DFT results

r2SCAN predicts that the (011) face of Ge2SiS6 (No. 72) has an E_vac − E_VBM of 6.6 eV.
r2SCAN gives the (10-12) face of LaAlTeO6 (No. 163) an E_vac − E_VBM of 6.5 eV.
r2SCAN gives the (110) face of Sm3Ga5O12 garnet (remark: 4f levels left out) an E_vac − E_VBM of 5.8 eV.
r2SCAN+U+rVV10 gives the (10-1) face of Ni5O6 (No. 12) an E_vac − E_VBM of 5.6 eV.
r2SCAN gives the (10-10) face of hexagonal antiperovskite Ba3SbN an E_vac − E_VBM of 3.2 eV.
r2SCAN+U+rVV10 predicts that the (101) face of anatase (titanium dioxide) has an E_vac − E_VBM of 7.7 eV. In the lab, it shows an ionisation energy of 8.07 eV ((101) face, photoelectron spectroscopy).
r2SCAN+rVV10 gives the (101) surface of BiOS (I4/mmm) an E_vac − E_VBM of 4.5 eV.
r2SCAN predicts that the (10-1) face of Li5GaGe2O8 (No. 4) has an E_vac − E_VBM of 5.9 eV.
r2SCAN+rVV10 gives the (01-12) face of CuTaF6 (No. 148) an E_vac − E_VBM of 5.1 eV.
r2SCAN gives the (001) face of Mg2BN2Br (No. 15) an E_vac − E_VBM of 6.0 eV.
r2SCAN+rVV10 predicts that the (100) surface of wurtzite-derived Mg2SbN3 (Cmc21) has an E_vac − E_VBM of 5.1 eV.
r2SCAN predicts that the (101) face of Li2ZnSiTe4 (No. 121) has an E_vac − E_VBM of 4.9 eV.
r2SCAN predicts that the (100) face of titanium(III) oxyfluoride (TiOF) (No. 84) has an E_vac − E_VBM of 4.2 eV.
r2SCAN+rVV10 predicts that the (110) face of AgCdInSe3 (No. 122) has an E_vac − E_VBM of 5.9 eV.
r2SCAN gives the (010) face of strontium pyrotantalate (Sr2Ta2O7) (No. 63) an E_vac − E_VBM of 6.8 eV.
r2SCAN+rVV10 gives the (100) face of cadmium diarsenide (CdAs2) (No. 14) an E_vac − E_VBM of 4.3 eV.